## monoclinic Ba4Ca2FeRuSe12 (C2/m)
DFT (r2SCAN) results
remark: doubtful: it includes the strain energy of another functional's geometry
energy of mixing from Ba2CaRuSe6 and Ba2CaFeSe6 in the I4/m structure: -2.631 meV/atom

## tetragonal TaNb2O6 (P42/mnm), (0 0 1) surface, 4.4-Å-thick slab
DFT (r2SCAN) results
mean distance to the nearest neighbour: 1.964 Å
distance between the film's outermost nuclei: 2.710 Å
shortest distance between two atoms: 1.942 Å

## Rb2NaAs (P63/mmc), Ge substituting for As, 1 in 8
DFT (r2SCAN) results
substitution energy: 2.2 eV

## trigonal NbMoSe3Te (P-3m1), point defect Bi_Te, on 1 of 6 sublattice sites
rVV10 results
density of states within about 0.4 eV of the Fermi level: 0.473 states/eV per atom

## β-silicon nitride (P63/m), point defect Si_i[0], 28-atom host supercell
DFT (r2SCAN) results
largest shift of a host atom: 0.269 Å

## tetragonal Nb3Ge2 (P4/mbm)
DFT-PBEsol results
remark: without LO-TO splitting
top optical phonon: 295 cm-1

## cubic Gd4PdGa12 (Im-3m), point defect Si_Ga (9-fold site), on 1 of 24 sublattice sites
DFT-PBEsol results
lattice constant a: 8.531 Å
mean distance from the doped site to its 9 nearest neighbours: 2.813 Å
change in volume per atom: -0.238 %

## cubic MoFe4Rh (F-43m)
DFT (r2SCAN) results
remark: doubtful
net moment: 1.5 μB/atom

## orthorhombic Cd2GeAs4 (Pnma), point defect Ag_Cd, on 1 of 8 sublattice sites
DFT (r2SCAN) results
substitution energy: 0.8 eV

## L21 MnCo2Al, point defect Fe_Al, on 1 of 8 sublattice sites
r2SCAN+rVV10 results
density of states within about 0.4 eV of the Fermi level: 0.730 states/eV per atom
spin polarisation near the Fermi level: 23.04 %
net spin moment of the cell: 37.66 μB
largest spin moment on one atom: 2.967 μB

## 2H-molybdenum diselenide (P63/mmc), point defect Ge_Mo, on 1 of 8 sublattice sites
PBEsol+DMFT results
largest lasting moment of a d shell in the paramagnet: 0.279 μB
largest instantaneous moment of a d shell: 1.786 μB

## HfZrB4 (P6/mmm), (11-20) surface, 9.4 Å film
HISS+SOC results
work function: 4.2 eV

## ScSb (P63/mmc), (11-20) surface, 6.1 Å film
mBEEF results
remark: doubtful: the gap is so narrow that the bands may be crossed or inverted
computed band gap: 0.1 eV

## monoclinic CaGa4O7 (C2/c), point defect Re_Ga (site 2 of 2), on 1 of 8 sublattice sites
TASK results
net spin moment of the cell: 2 μB
largest spin moment on one atom: 1.792 μB

## rhombohedral La6RuIr2Rh (R3), point defect V_Ir[0] (next to 6 La and 1 Rh), 30-atom host supercell
r2SCAN+D3(BJ)-ATM results
density of states within about 0.4 eV of the Fermi level: 0.595 states/eV per atom

## tetragonal Li2BaAs2 (I4/mmm), (1 0 0) surface, 6.7-Å-thick slab
HSE03 results
computed band gap: 0.4 eV

## hexagonal Mn6Co6WGe5 (P-62m), far configuration
DFT (r2SCAN) results
remark: doubtful: it includes the strain energy of another functional's geometry
interaction energy of the pair (negative for attraction): -0.293 eV

## tetragonal CeRuAsO (P4/nmm)
HISS results
net moment: 0.3 μB/atom

## trigonal YGa3Al2 (P-3m1)
DFT-PBEsol results
volume: 18 Å³/atom

## tetragonal Zr2NiAl8 (P4/mmm)
DFT (r2SCAN) results
lattice constant a: 4.096 Å
lattice constant c: 10.77 Å

## cubic Cr23C6 (Fm-3m)
MS-B86bl results
density of states within about 0.4 eV of the Fermi level: 0.783 states/eV per atom

## Mo5RuIrAl (Pmm2), neutral Ir vacancy, 32-atom cell, from the pure elements
DFT (r2SCAN) results
defect formation energy: 4.0 eV

## monoclinic Hf2Ti2GeSi7 (C2), point defect V_Si[0] (next to 1 Ge, 3 Hf, 4 Si and 2 Ti), 24-atom supercell, elemental reference states
PET-OMAD-S (machine-learned potential) results
defect formation energy: 2.4 eV

## orthorhombic Sr2AgCu3Sb4 (C222)
DFT-PBEsol results
density of states within about 0.4 eV of the Fermi level: 0.309 states/eV per atom

## tetragonal zirconium germanate (I41/amd)
DFT-PBEsol results
hole mass (harmonic mean over directions): 2.345 m_e

## tetragonal MgCdZn2Te4 (I-4), point defect V_Cd[0], 40-atom host supercell
hybrid DFT (HSE06) results
remark: doubtful: the k-mesh, or the interpolation on it, may be too coarse
computed widest gap near the Fermi level: 2.115 eV

## trigonal BiSb5Se2Te7 (P3m1)
HSE06+D3(BJ) results
computed widest gap near the Fermi level: 0.488 eV
computed gap between filled and empty levels: 0.488 eV

## orthorhombic MgZn3Te4 (Amm2), point defect Cd_Zn (site 1 of 2), 8.33% Cd doping
HSE12s results
computed widest gap near the Fermi level: 2.235 eV
computed gap between filled and empty levels: 2.235 eV
lab value: undoped MgZn3Te4 (alloy, F-43m): band gap 2.4 eV (UV-vis-NIR transmittance)

## iridium
optB88-vdW results
density of states within about 0.4 eV of the Fermi level: 1.022 states/eV per atom

## tetragonal SrAuZnSi2 (I-4m2), point defect V_Au[0], 25-atom supercell, elemental reference states
hybrid DFT (HSE06) results
remark: doubtful: it includes the strain energy of another functional's geometry
defect formation energy: 1.6 eV

## Y3SeS2 (P-3m1), Sc substituting for Y (next to 6 S), 1 in 12
hybrid DFT (HSE06) results
density of states within about 0.4 eV of the Fermi level: 0.423 states/eV per atom

## monoclinic BaSrSn2Se4 (P2/m), point defect Ag_Sn (site 1 of 2), on 1 of 8 sublattice sites
DFT-PBEsol results
remark: doubtful
substitution energy: 1.3 eV